First-principles data

formula  space group  system  functional  remark  result  measured
ordered Al<sub>0.625</sub>Ga<sub>0.375</sub>P<sub>0.75</sub>Sb<sub>0.25</sub>  Cm, No. 8  -  M08-HX  -  calculated smallest direct gap 3.210 eV  -
NbNi<sub>2</sub>Fe  P4/mmm, No. 123  -  SevenNet-0 (machine-learned potential)  without LO-TO splitting  top optical phonon 239 cm⁻¹  -
WN<sub>2</sub>  R-3m, No. 166  -  DFT (LDA)  -  volume 9.5 Å³ per atom  -
LiLa2FeO6  R-3  -3% biaxial strain in the (11-20) plane, other dimensions held  HSEsol  not the ground state; doubtful  mean electron mass 1.36 electron masses  -
PdCu<sub>4</sub>Mg<sub>3</sub>Zn  Fmm2, No. 42  -  DFT (PBEsol)  -  volume 14.1 Å³ per atom  -
V<sub>3</sub>MoC<sub>4</sub>  P4/mmm, No. 123  -  GFN1-xTB (tight binding)  -  lowest optical phonon at the zone centre (negative if imaginary) 115.9 cm⁻¹  -
Hf<sub>3</sub>NbCN<sub>3</sub>  Amm2, No. 38  -  WC  doubtful: it includes the strain energy of another functional's geometry  energy of formation -1.76 eV per atom  -
MnGe<sub>2</sub>O<sub>5</sub>  P-1, No. 2  in the unit cell of HgGe<sub>2</sub>O<sub>5</sub>  DFT (PBEsol)  -  largest spin moment on one atom 4.468 μB  -
InAuSb  F-43m  on the lattice of InNiSb  OFR2  -  density of states within about 0.2 eV of the Fermi level 0.516 states/eV per atom; mean Fermi velocity 7.820 10⁵ m/s  -
SrLa<sub>3</sub>Mg<sub>4</sub>  I4/mmm, No. 139  -  r2SCAN+SOC  doubtful: it includes the strain energy of another functional's geometry  energy of formation -0.09 eV per atom  -
TiIr  Pm-3m, No. 221  at 4 GPa  DFT (r2SCAN)  -  lattice constant a 3.090 Å; density 13.51 g/cm³; mean distance to the nearest neighbour 2.676 Å; shortest distance from Ir to its first shell of neighbours 2.676 Å; longest distance from Ir to its first shell of neighbours 2.676 Å; change in volume -1.640 %  -
Mn<sub>5</sub>Co<sub>6</sub>Zn  Cmmm, No. 65  -  DFT (PBEsol)  -  spin polarisation near the Fermi level 63.90 %; largest spin moment on one atom 2.744 μB  -
TiTa<sub>4</sub>Re<sub>5</sub>  P4/mmm, No. 123  -  hybrid DFT (HSE06)  -  calculated band gap 0.00 eV  -
YOI  R-3m, No. 166  (0001) in-plane biaxial strain of -1.2%  rev-vdW-DF2  -  volume 22.9 Å³ per atom  -
CaCo<sub>2</sub>Sn<sub>2</sub>  I4/mmm, No. 139  -  hybrid DFT (HSE06)  -  energy of formation 0.05 eV per atom  -
hexagonal Cr<sub>2</sub>N  -  at 8 GPa  SevenNet-l3i5 (machine-learned potential)  -  volume 9.5 Å³ per atom  Cr2N (P-31m) at ambient pressure: volume = 9.97 Å³/atom (diffraction)